Calculated properties

r2SCAN gives Zr2Pt2GaSb (I-42d, no. 122) (ε = +2.4% along [110], all other strain components zero) (remark: without LO-TO splitting) a highest Γ-point phonon frequency of 226 cm⁻¹.
r²SCAN+rVV10 gives AlSiTe (R-3m, no. 166) (applied [1-100]–[0001] shear of +1.5%) (remark: without LO-TO splitting) a highest Γ-point phonon frequency of 487 cm⁻¹.
PBEsol gives ReMoB2 (Amm2, no. 38) (remark: without LO-TO splitting) a highest Γ-point phonon frequency of 712 cm⁻¹.
rVV10 predicts that SnBi2Se2Te2 (R3m, no. 160) ((0001) in-plane biaxial strain of -0.8%) (remark: without LO-TO splitting) has a highest Γ-point phonon frequency of 157 cm⁻¹.
rVV10 gives ZrTi2Te6 (P-31m, no. 162) (remark: without LO-TO splitting) a highest Γ-point phonon frequency of 234 cm⁻¹.
rVV10 predicts that ordered PtS0.5Se1.5 (Cm, no. 8) (remark: without LO-TO splitting) has a highest Γ-point phonon frequency of 284 cm⁻¹.
r2SCAN gives ordered In0.25Ga0.5Al0.25As (Pmm2, no. 25) ((001) in-plane biaxial strain of +1.6%) (remark: without LO-TO splitting) a highest Γ-point phonon frequency of 362 cm⁻¹.
PET-OMAD-S (machine-learned potential) predicts that Cd2Zn4S5Se (R3m, no. 160) (remark: without LO-TO splitting) has a highest Γ-point phonon frequency of 342 cm⁻¹.
r2SCAN predicts that Co2Pt2IrAl (P4mm, no. 99) (remark: without LO-TO splitting) has a highest Γ-point phonon frequency of 322 cm⁻¹.
MACE-MPA-0 (machine-learned potential) predicts that ordered Ga0.5Al1.5NP (P3m1, no. 156) ((0001) in-plane biaxial strain of +3%) (remark: without LO-TO splitting) has a highest Γ-point phonon frequency of 648 cm⁻¹.
PET-OMat-S (machine-learned potential) predicts that MnP-type palladium monosilicide (Pnma, no. 62) ((100) in-plane biaxial strain of -1.2%) (remark: without LO-TO splitting) has a highest Γ-point phonon frequency of 369 cm⁻¹.
When unstrained Ge (4-layer polytype, P63/mmc) is measured, the highest zone-centre phonon is 299 cm⁻¹ (powder, Raman). vdW-DF3-opt2 gives hexagonal-diamond germanium ((11-20) in-plane biaxial strain of +2.4%) (remark: without LO-TO splitting) a highest Γ-point phonon frequency of 268 cm⁻¹.
r2SCAN gives Nb3Ru (Fm-3m) (remark: without LO-TO splitting) a highest Γ-point phonon frequency of 232 cm⁻¹.
r2SCAN gives BeCu2Cl4 (I-42m, no. 121) (remark: without LO-TO splitting) a highest Γ-point phonon frequency of 528 cm⁻¹.
PBEsol gives CdSe (P42/mnm) (remark: without LO-TO splitting) a highest Γ-point phonon frequency of 196 cm⁻¹.
PET-MAD-S 1.6 (machine-learned potential) predicts that HfNF (R-3m, no. 166) (remark: without LO-TO splitting) has a highest Γ-point phonon frequency of 624 cm⁻¹.